Compound, Symmetry, Case, Theory, Result, measured
Hf6Ni8Ir8Si7, Fm-3m, -, "PET-OMAD, quasi-harmonic to first order (on a structure that the potential relaxed and DFT didn't)", "average linear thermal expansion coefficient at 300 K (machine-learning potential) 9.1 10⁻⁶/K; mean α_L (ML potential, 300–1000 K) 9.7 10⁻⁶/K; MLIP-predicted mode-averaged Gruneisen parameter at T = 300 K 2.10; axial thermal expansivity along a at T = 300 K using a machine-learned force field 9.1 10⁻⁶/K; MLIP-predicted axial thermal expansion coefficient α_b at 300 K 9.1 10⁻⁶/K; α_c (300 K, MLIP) 9.1 10⁻⁶/K", -
Na2CdO2, C2, -, HSE06, atomic volume 14.3 Å³ per atom, -
ZrI2 (zirconium diiodide), R3m, -, r2SCAN+rVV10, magnetization M 0.00 μ_B/atom, -
Ba3Ru2Nb2O12, P4/mmm, -, r2SCAN, magnetization M 0.22 μ_B/atom, -
CeYW2N6, Cm, -, r2SCAN, density ρ 9.19 g/cc; cohesion energy 6.46 eV per atom; Fermi-level density of states 0.19 per eV per atom, -
AgSbI4, P2/m, -, r2SCAN+rVV10, enthalpy of formation -0.32 eV per atom, -
Al2O2ClF, P21/m, -, HSE06, "calculated smallest direct band-gap energy E_g,dir 7.39 eV", -
cubic perovskite AgNiF3, Pm-3m, transition: Néel, "r2SCAN+U fit to orders, mean field", T_N^MF (total-energy mapping) 303 K, -
Mn5H2F8, I41md, -, r2SCAN+U, bulk modulus B_0 84 GPa, -
CsAsF4 (cesium tetrafluoroarsenate(III)), P21, -, r2SCAN, density ρ 3.89 g/cc, -
YRu3Ga2, P6/mmm, -, r2SCAN, density ρ 8.67 g/cc; energy above the convex hull of competing phases 62 meV atom⁻¹; cohesion energy 5.15 eV per atom; Fermi-level density of states 0.66 per eV per atom, -
CdB2O4 (cadmium metaborate), P21/c, -, HSE06, magnetization M 0.00 μ_B/atom, -
cuprite (cuprous oxide), -, -, r2SCAN+rVV10, magnetization M 0.00 μ_B/atom, -
CuBe2AlS4, Pc, -, PBE, calculated E_gap 2.70 eV, -
Hg5Ga2Si2Te11, P1, -, r2SCAN, enthalpy of formation -0.19 eV per atom, -
CuHS, P213, -, r2SCAN, atomic volume 15.7 Å³ per atom, -
CsLuTe2, P63/mmc, -, r2SCAN+rVV10, calculated E_gap 1.58 eV, -
YTaN2, P63/mmc, -, r2SCAN, density ρ 10.26 g/cc; energy above the convex hull of competing phases 24 meV atom⁻¹; cohesion energy 7.05 eV per atom; Fermi-level density of states 0.02 per eV per atom, -
Y5Sc3O12, P-1, -, r2SCAN, modulus of rigidity (G) 82 GPa; elastic modulus 211 GPa, -
LaRhZn, Pnma, -, r2SCAN, modulus of rigidity (G) 23 GPa; elastic modulus 64 GPa, -
ZnCN2, I-42d, -, r2SCANh, calculated E_gap 4.23 eV, -
LaCrO3 (lanthanum chromite), Pnma, -, PBE, atomic volume 11.9 Å³ per atom, volume 11.71 Å³/atom (diffraction)
Al3B2P4O16(PO4), I-4, -, DD-r2SCANH, minimum direct energy gap less the fundamental gap with the dielectric-dependent hybrid DD-r²SCANH 0.00 eV, -
SrEu(CO3)2, P3m1, -, "r2SCAN+U, with Eu²⁺ and U = 5 eV", position of the lowest unoccupied 4f level (r2SCAN+U) 12.7 eV; uppermost filled 4f level position calculated with r2SCAN + Hubbard U 1.8 eV, -